{"compound": "SrGa4", "space_group": "I4/mmm", "method": "r2SCAN meta-GGA", "volume [Å³/atom]": 20.9, "observed": "volume 21.22 Å³/atom (120 K, diffraction)"}
{"compound": "W6Sc3MgN12", "space_group": "P312", "method": "r2SCAN meta-GGA", "volume [Å³/atom]": 10.7}